According to r2SCAN+rVV10, the (100) surface of Co3Ni2O8 (C2/m) (13.3 Å film) has a calculated band gap of 0.00 eV.
At the DFT-r2SCAN level, cubic TiV2Mo (1 1 0) (F-43m) (8.6 Å thick) shows a mean distance to the nearest neighbour of 2.517 Å, a distance between the film's outermost nuclei of 6.572 Å and a shortest distance between two atoms of 2.393 Å.
At the MACE-MPA-0 (machine-learned potential) level, V4MoPt5 (P4/mmm) shows an elastic constant C44 of 151.8 GPa, a Poisson's ratio (Hill average) of 0.283, a longitudinal speed of sound in a polycrystal of 5.349 km/s, a transverse speed of sound in a polycrystal of 2.942 km/s and an elastic Debye temperature of 400.3 K.
At the r2SCAN+rVV10 level, tantalum at the molybdenum position (Ta_Mo) in monoclinic ZrMo2O8 (C2/m) (1-in-8 replacement) shows a net spin moment of the cell of 1 μB and a largest spin moment on one atom of 0.782 μB.
According to DFT-r2SCAN, germanium at the beryllium position (Ge_Be) in β-BeO (1-in-16 replacement) has a median energy of the optical transitions of 13.14 eV.
Experimentally, GdAlO3 (Pnma) has an optical gap of 7.08 eV (host exciton energy) and an ordered moment of 6.1 μB (for Gd, below 0.83 of the Néel temperature, neutron diffraction). According to HISS, orthorhombic GdAlO3 (Imma) has a calculated widest gap near the Fermi level of 6.431 eV, a calculated gap between filled and empty levels of 6.431 eV and a largest spin moment on one atom of 6.929 μB.
At the DFT-r2SCAN level, Ni2Pt2Al3Si5 (Fmm2) shows a volume of 14.8 Å³ per atom.
At the optB88-vdW level, selenium at the iodine position (Se_I) (2-fold site) in tetragonal Cs2CaI4 (I4/mmm) (1-in-20 replacement) (remark: doubtful: the cell's symmetry or starting geometry may have kept it from a lower structure) shows a calculated widest gap near the Fermi level of 3.011 eV and a calculated gap between filled and empty levels of 0.000 eV.
At the HSEsol level, Pb substituting for Ni in γ′-Ni3Al (Pm-3m) (4.17% Pb) (remark: doubtful: the cell isn't fully relaxed) shows a density of states within about 0.4 eV of the Fermi level of 0.294 states/eV per atom, a spin polarisation near the Fermi level of -19.35 %, a net spin moment of the cell of 6.085 μB and a largest spin moment on one atom of 0.622 μB.
According to HSE12s, tetragonal Zr4CoGa (1 1 0) (P4/mcc) (9.2 Å thick) (remark: doubtful: it includes the strain energy of another functional's geometry) has a surface energy of 1.72 J/m².
According to DFT-HSE06, the (010) surface of TaRu3Co2Al4 (Amm2) (4.2 Å film) (remark: doubtful: it includes the strain energy of another functional's geometry) has a surface energy of 2.34 J/m².
At the DFT-r2SCAN level, hexagonal CaCu2Al (10-10) (P6_3/mmc) (3.6 Å thick) shows a calculated band gap of 0.00 eV.
At the r2SCAN+D3(BJ)-ATM level, potassium at the barium position (K_Ba) (8-fold site) in monoclinic Ba3Sn2O7 (P2/m) (1-in-6 replacement) shows a net spin moment of the cell of 1 μB and a largest spin moment on one atom of 0.276 μB.
At the MACE-MPA-0 (machine-learned potential) level, monoclinic RuRhCr2P4 (Pm) (remark: not the ground state) shows a bulk modulus of 156 GPa.
According to DFT-HSE06, a neutral N vacancy (site 5 of 5) in Nb3Mo3CN5 (P3m1) (48-atom cell) has a density of states within about 0.4 eV of the Fermi level of 0.397 states/eV per atom.
According to DFT-HSE06, the (010) surface of CaMg5Ag2 (Immm) (13.0 Å film) has a density of states within about 0.2 eV of the Fermi level of 0.491 states/eV per atom.
At the DFT-r2SCAN level, gold at the zinc position (Au_Zn) (11-fold site) in hexagonal LaPt4Zn6 (P-6m2) (1-in-18 replacement) shows a lattice constant a of 7.268 Å, a lattice constant c of 4.106 Å, a mean distance from the doped site to its 11 nearest neighbours of 2.844 Å and a change in volume per atom of 0.735 %.
As measured, CaZnSi2O6 (C2/c) has a = 9.803, c = 5.243 Å (powder X-ray diffraction, on the paper's own axes). At the DFT-HSE06 level, petedunnite (CaZnSi2O6) (C2/c) shows a lattice constant a of 9.854 Å, a lattice constant b of 9.003 Å and a lattice constant c of 5.275 Å.
According to DFT-HSE06, rhombohedral NiCu (10-11) (R-3m) (8.5 Å thick) has a net magnetic moment of 0.43 μB per atom.
According to r2SCAN+rVV10, zinc at the palladium position (Zn_Pd) in tetragonal Ca4PdAg (P4/mcc) (1-in-4 replacement) has a density of states within about 0.4 eV of the Fermi level of 0.669 states/eV per atom.
At the DFT-HSE06 level, antimony at the zinc position (Sb_Zn) (next to 4 S) in trigonal Zn3S2Se (P31m) (16.7% Sb doping) (remark: doubtful: the cells may differ in a second way, such as a distortion that only some of them made, so their differences needn't come from the stated change) shows a calculated widest gap near the Fermi level of 1.201 eV.
At the HLE16 level, monoclinic CuAlSeTe (Cc) shows a calculated widest gap near the Fermi level of 1.924 eV and a calculated gap between filled and empty levels of 1.924 eV.
According to DFT-PBEsol, hexagonal CoNiGe (10-10) (P-62m) (11.4 Å thick) (remark: doubtful) has a surface energy of 2.05 J/m².
According to r2SCAN+rVV10, a neutral vacancy on the barium sublattice (V_Ba) (site 1 of 2) in trigonal Ba3NiSb2O9 (P-3m1) (30-atom simulation cell) has a calculated widest gap near the Fermi level of 0.890 eV and a calculated gap between filled and empty levels of 0.000 eV.